Calculations on triclinic SnGe4CSi2 (P1, No. 1) with DFT (r2SCAN) yield a calculated energy band gap of 0.18 eV.
With DFT-PBEsol, we obtain for monoclinic Rb4Au2O (C2/m, No. 12) a calculated energy band gap of 0.59 eV.
With DFT-PBEsol, we obtain for monoclinic BaGaSnSb3 (P21/m, No. 11) a calculated energy band gap of 0.00 eV.
With hybrid DFT (HSE06), we obtain for orthorhombic bismuth metasilicate (Cmc21, No. 36) a calculated energy band gap of 4.02 eV.
With hybrid DFT (HSE06), we obtain for a (100) slab of orthorhombic MnPt5 (Cmmm, No. 65) (7.7 Å film) a calculated energy band gap of 0.00 eV.
Calculations on the (11-20) surface of Hf3NbAl2C2 (P3m1) (6.4 Å film) with HISS yield a calculated energy band gap of 0.00 eV.
Calculations on a (101) slab of tetragonal Tl2SeI4 (I4/mmm, No. 139) (5.9 Å film) with HISS yield a calculated energy band gap of 2.66 eV.
With HSE06+D3(BJ), we obtain for Hf2S2SeTe (Pm) a calculated energy band gap of 0.49 eV.
Calculations on tetragonal RhGa3 (P42/mnm, No. 136) with DFT-PBEsol yield a calculated energy band gap of 0.00 eV.
Calculations on the (10-10) surface of Ca3IrAl3Si2 (P-62m) (17.8 Å film) with hybrid DFT (HSE06) yield a calculated energy band gap of 0.00 eV.
In the lab, WSSe (P3m1) shows an optical gap of 1.84 eV (film, 1 layer, photoluminescence band centre). Calculations on an atomically thin sheet of orthorhombic WSSe (Pnnm, No. 58) (3 layers) with rev-vdW-DF2 yield a calculated energy band gap of 1.15 eV.
With hybrid DFT (HSE06), we obtain for a (101) slab of tetragonal SrNi4Sn2 (I4/mcm, No. 140) (10.9 Å film) a calculated energy band gap of 0.00 eV.